Computed values

Al₃AsBP₃ (space group Pmm2), selenium-for-arsenic substitution (SeAs), 1 in 4 by M06-SX => computed largest energy gap near the Fermi level 1.311 eV, computed energy gap between occupied and unoccupied states 0.000 eV
HfMoO₄ (space group I4₁/amd), bismuth-for-molybdenum substitution (BiMo), 1 in 4 by r2SCAN0 => computed largest energy gap near the Fermi level 2.452 eV, computed energy gap between occupied and unoccupied states 0.000 eV, M_tot per cell 5 μB, highest spin magnetic moment among all atomic sites 1.369 μB
wolframite InO₄Ta, nickel-for-indium substitution (NiIn), 1 in 4 by HSE => computed largest energy gap near the Fermi level 1.993 eV, computed energy gap between occupied and unoccupied states 1.993 eV, M_tot per cell 3 μB, highest spin magnetic moment among all atomic sites 2.198 μB
CaO₆V₂ (space group C2/m), selenium-for-oxygen substitution (Se_O) (site 1 of 3), 1 in 36 by HSE => computed largest energy gap near the Fermi level 2.873 eV, computed energy gap between occupied and unoccupied states 2.873 eV
H₆RuYb₂ (space group Fm3̄m) by DD-PBE0 (remark: 4f levels left out) => computed largest energy gap near the Fermi level 4.315 eV, computed energy gap between occupied and unoccupied states 4.315 eV
O₂Si (space group C2/m) by PBEsol+SOC => computed largest energy gap near the Fermi level 5.682 eV, computed energy gap between occupied and unoccupied states 5.682 eV [measured: O2Si (phase not stated): band gap 9.0 eV (indirect)]
monoclinic Ba₂CoO₇Si₂, fluorine-for-oxygen substitution (FO) (site 2 of 4), 1 in 28 by r2SCAN+rVV10 (remark: doubtful) => computed largest energy gap near the Fermi level 0.575 eV
AlNaSe₂ (space group C2/m), neutral selenium antisite on the sodium site (SeNa), 48-atom cell by HSE => computed largest energy gap near the Fermi level 1.698 eV, computed energy gap between occupied and unoccupied states 1.250 eV, M_tot per cell 1 μB, highest spin magnetic moment among all atomic sites 0.413 μB
Zr2TiGeO8 (space group I-4) by r²SCAN => computed largest energy gap near the Fermi level 3.653 eV, computed energy gap between occupied and unoccupied states 3.653 eV
scheelite-type SrMoO4 (space group I41/a), H substituting for O, 6.25% H by HSE => computed largest energy gap near the Fermi level 2.920 eV, computed energy gap between occupied and unoccupied states 2.258 eV, M_tot per cell 1 μB
Al₅NP₄ (space group I4̄), neutral phosphorus antisite on the aluminum site (PAl) (next to 4 P), 30-atom cell by RS-DDH (remark: doubtful: the moment doesn't fit the electron count, so bands are partly filled on this k-mesh) => computed largest energy gap near the Fermi level 1.713 eV, computed energy gap between occupied and unoccupied states 0.000 eV, M_tot per cell 0.746 μB, highest spin magnetic moment among all atomic sites 0.073 μB
CdO₈Sn₂Zn₃ (space group R3̄m), neutral zinc antisite on the tin site (ZnSn), 28-atom cell by HSE (remark: doubtful) => computed largest energy gap near the Fermi level 0.937 eV
K2Mn3S4 (space group P2/c) by r²SCAN (remark: not the ground state) => computed largest energy gap near the Fermi level 1.243 eV, computed energy gap between occupied and unoccupied states 1.243 eV
Cd₂HgS₄Zn (space group P4̄m2) by RS-DDH => computed largest energy gap near the Fermi level 1.599 eV, computed energy gap between occupied and unoccupied states 1.599 eV
SSeSn (space group R3m), neutral vacancy on the sulfur sublattice (VS) (site 2 of 2), 24-atom cell by GGA-PBEsol => computed largest energy gap near the Fermi level 0.238 eV, computed energy gap between occupied and unoccupied states 0.238 eV [measured: SSeSn (alloy, P-3m1): band gap 1.59 eV (nanostructure, diffuse reflectance)]
KO₃Ta (space group C2/c) by SCAN+rVV10 => computed largest energy gap near the Fermi level 3.911 eV, computed energy gap between occupied and unoccupied states 3.911 eV [measured: KO3Ta (perovskite): band gap 3.5 eV (indirect)]